With DFT-PBE, we obtain for V$_{2}$Si (space group I4/mcm, tetragonal) a formation energy per atom of -0.44 eV per atom.

With PBEsol+U+V (U and V by linear response), we obtain for HgZnCrCl4 (space group I-4) (element: Cr) a fundamental gap from Hubbard-corrected PBEsol (PBEsol+U+V) of 2.76 eV.

With DFT (r2SCAN), we obtain for Mn$_{3}$AlO$_{6}$ (space group Pna2$_{1}$, orthorhombic) a maximum local moment m$_{max}$ of 3.35 Bohr magnetons, a μ$_{0M}$ of 1.35 T, an abs((N_↑ − N_↓)/(N_↑ + N_↓)) at E$_{F}$ of 100 % and a min(E$_{non}$-FM) − E$_{FM}$ of 12.2 meV per magnetic atom.

Calculations on TiCo$_{2}$Ni (space group Cmcm, orthorhombic) with DFT (r2SCAN) yield a volume of 11.7 Å^3/atom.

With DFT (r2SCAN), we obtain for La$_{2}$Ti$_{3}$O$_{9}$ (space group Cmmm, orthorhombic) a total magnetic moment per atom of 0.00 μB per atom.

With hybrid DFT (HSE06), we obtain for Ba2CdWO6 (space group R-3) a formation energy per atom of -2.42 eV per atom.

With DFT (LDA), we obtain for Sc$_{2}$ZrFe (space group Cmcm, orthorhombic) a formation energy per atom of -0.13 eV per atom.

With r²SCAN+rVV10, we obtain for Co2ZrTa2Te4 (space group P-3m1) a mass per unit volume of 7.97 g/cc, an energy relative to the most stable decomposition products of 24 meV/atom, a cohesive energy of 5.29 eV per atom and a density of states at the Fermi level of 0.12 per eV per atom.

With DFT-PBE, we obtain for NdRu2Ge2 (space group I4/mmm) a volume of 18.6 Å^3/atom.

With hybrid DFT (HSE06), we obtain for AsS$_{2}$BrF$_{6}$ (space group P1, triclinic) a calculated bandgap energy of 2.39 eV.

With DFT-PBE, we obtain for Na2AlCrO4 (space group Pmc21) a mass per unit volume of 3.85 g/cc, an energy relative to the most stable decomposition products of 64 meV/atom and a cohesive energy of 4.95 eV per atom.

With DFT (r2SCAN), we obtain for KNb4O5F (space group P4/mmm) a total magnetic moment per atom of 0.00 μB per atom.

Measurements on Cs2S (Pnma) find a density of 4.19 g/cm³ (direct density measurement) and a cohesive energy of 188.6 kcal/mol (experimental atomization energy per formula unit). With r²SCAN+rVV10, we obtain for Cs$_{2}$S (space group Fm$\bar{3}$m, cubic) a mass per unit volume of 3.76 g/cc, an energy relative to the most stable decomposition products of 15 meV/atom and a cohesive energy of 2.81 eV per atom.

Calculations on Eu$_{2}$BiAs (space group P6$_{3}$/mmc, hexagonal) with DFT (r2SCAN) yield a maximum local moment m$_{max}$ of 6.66 Bohr magnetons, a μ$_{0M}$ of 0.00 T, an abs((N_↑ − N_↓)/(N_↑ + N_↓)) at E$_{F}$ of 0.0 % and a min(E$_{non}$-FM) − E$_{FM}$ of -18 meV per magnetic atom.

When Nb2N3 (Pnma) is measured, the bulk modulus is 300 GPa (compression in a diamond anvil cell). Calculations on Nb2N3 (space group Pnma) with DFT-PBE yield a B$_{0}$ of 305 GPa.

With r²SCAN+U, we obtain for Cd2Mn3O8 (space group C2/m) a ΔV/V$_{0}$ on Li insertion of 5.4 %, an average Li intercalation voltage of 2.43 V, an average binding energy of interstitial Li of 2.43 eV per atom, a number of Li atoms inserted per formula unit of 1 and an energy above the convex hull of competing phases when fully loaded with lithium of 38 meV/atom.